Calculated properties

## AgCuGa in P-6m2
LDA results
DOS within ~0.2 eV of EF: 0.277 states/eV per atom
avg. Fermi velocity vF: 9.525 10⁵ m/s

## Sr2TlTaO6 in C2/m
HSE06+BSE results
refractive index at 589 nm including excitonic effects: 2.290

## Rh2In3 in P-3m1, -2.4% [0001] uniaxial strain
PBEsol results
DOS within ~0.2 eV of EF: 0.654 states/eV per atom
energy relative to the unstrained structure: 7.535 meV/atom
stress along the uniaxial loading direction (positive for tension): -5.565 GPa

## Tl4AsBi3 in P-43m
SevenNet-0 (machine-learned potential) results
volume: 40 Å³/atom

## Hf2RhPt3 in P4mm, on the lattice of Hf2RhAu3
r²SCAN results
average nearest-neighbor distance ⟨dNN⟩: 2.803 angstrom
mean Pt-site bond distance (CN = 10): 2.884 angstrom

## AgAl in P4/mmm
MS0 results
volume: 16 Å³/atom
experiment: AgAl (R-3m): volume = 17.18 Å³/atom (diffraction)

## rock salt zirconium nitride, (111) in-plane biaxial strain of +3%, no out-of-plane cell relaxation
PBEsol results
DOS within ~0.2 eV of EF: 0.344 states/eV per atom
avg. Fermi velocity vF: 9.724 10⁵ m/s
ħω_p (directional average): 8.448 eV
Drude ħω_p (ab-plane component): 8.428 eV
ħω_p,c: 8.487 eV
orientationally averaged ρλ figure of merit: 6.925 10⁻¹⁶ Ω m²
experiment: ZrN (Fm-3m): plasma energy = 8.08 eV (film, Drude-Lorentz fit to a published dielectric function), plasma energy = 7.35 eV (film, 295 K, Drude-Lorentz fit to published optical spectra)

## RbLiPdF6 in P312
PBEsol results
remark: doubtful
effective mass of electrons: 6.14 m_e